| Crystal | Symmetry | System | Theory | Remark | Result | experiment |
|---|---|---|---|---|---|---|
| YMnCo4 | P-6m2 | (11-21) surface | r2SCAN | - | E_surf 2.02 J m⁻² | - |
| thorium technetium carbide (ThTc3C) | Pm-3m | (100) surface | r2SCAN+rVV10 | - | E_surf 2.45 J m⁻² | - |
| calcium scandium oxide (CaSc4O6) | Cmcm | - | r2SCAN | - | magnetic moment 0.00 μB per atom | - |
| ZnGa2GeN4 | I-4 | temperature: 300, grain: 20 | r2SCAN | - | κL,c(300 K) from DFT (r2SCAN) + phonon BTE 85.11 W/m·K | - |
| intermetallic MoGa5 | I4/mcm | - | r2SCAN | - | shear modulus 17 GPa; Young's modulus 46 GPa | - |
| TiSi39C40 | Cm | - | HSE06 | - | ΔHf -0.26 eV atom⁻¹ | - |
| half-Heusler TiNiGe | F-43m | temperature: 300, bands: hse06, carriers: holes, doping: 19 | perturbation theory (r2SCAN) | - | ε∞ used in AMSET 19.8 | - |
| AgCuB2S4 | I-4 | - | r2SCAN+rVV10 | - | ΔHf -0.37 eV atom⁻¹ | - |
| gallium hafnium tin oxide (Ga2HfSnO7) | P-1 | - | HSE06 | - | magnetic moment 0.00 μB per atom | - |
| rhombohedral Dy2Zn17 | - | - | r2SCAN | - | volumetric mass density 8.15 g/cm3; decomposition energy (negative if stable) -23 meV/atom; total DOS at the Fermi energy 0.21 per eV per atom | - |
| Ti2N2F | C2/c | - | r2SCAN | - | ΔHf -2.13 eV atom⁻¹ | - |
| CuAg2Ge2Si3P6 | I-42m | - | r2SCAN | - | average volume per atom 18.4 Å³/atom | - |
| titanium niobium tungsten carbide (TiNb2W2C5) | R-3m | - | r2SCAN | - | magnetic moment 0.00 μB per atom | - |
| tangeite CaCuVO4(OH) | - | temperature: 300 | r2SCAN | - | 4ph scattering rate Γ_4ph normalised by the total rate for heat-carrying modes at 300 K (BTE with r2SCAN force constants) 12.4 %; MFP below which phonons contribute 50% of κ_lat at 300 K (r²SCAN, BTE) 14.2 nm | - |
| terbium indium fluoride (TbInF4) | Cm | (110) surface | r2SCAN | - | E_surf 0.33 J m⁻² | - |
| copper silver phosphide (CuAgP4) | P21 | temperature: 300 | Boltzmann equation in PET-MAD, on a structure that the potential relaxed and DFT didn't | - | direction-averaged lattice thermal conductivity at 300 K from the phonon BTE with a machine-learning interatomic potential 0.84 W/m·K; lattice thermal conductivity along the most conductive direction at 300 K from the Boltzmann transport equation with a machine-learned potential 0.98 W/m·K; phonon thermal conductivity κph in the direction where it is lowest, from the Boltzmann equation with an ML potential at 300 K 0.57 W/m·K; ratio of largest to smallest principal lattice thermal conductivity at 300 K from the phonon Boltzmann equation with a machine-learnt potential 1.71; isotopically pure mean κL at 300 K (MLIP, BTE) 0.84 W/m·K; mean relative phonon linewidth at 300 K (BTE, machine-learning potential) 4.20 % | - |
| lutetium beryllium fluoride (LuBeF5) | Pnma | - | PBE0 | without LO-TO splitting | highest-frequency Γ mode without LO–TO splitting 934 cm⁻¹ | - |
| ZnAlSbTe | I212121 | - | r2SCAN | - | ΔHf -0.38 eV atom⁻¹ | - |
| BeAl2O4 | R-3 | - | r2SCAN | - | average volume per atom 10.3 Å³/atom | BeAl2O4 (Pnma): volume 8.16 Å³/atom (diffraction) |
| hexagonal Mn3Ge | P63/mmc | - | r2SCAN | - | magnetisation with non-collinear order allowed 0.00 T; EFM − E_min (minimum over collinear and non-collinear orders) 201 meV per magnetic atom | - |
| beryllium titanium oxide (Be2TiO4) | Cmce | - | r2SCAN | - | B0 226 GPa | - |
| KSr3Ti2Ta2O12 | P4/mmm | (101) surface | r2SCAN | - | E_surf 1.40 J m⁻² | - |
| titanium nitride (Ti7N6) | R-3 | - | isotropic Eliashberg theory in r2SCAN | - | isotropic Migdal–Eliashberg critical temperature 0.7 K | - |
| MgSi8C8 | R-3m | - | r2SCAN | - | calculated smallest valence-to-conduction band separation at the same k-point 3.95 eV | - |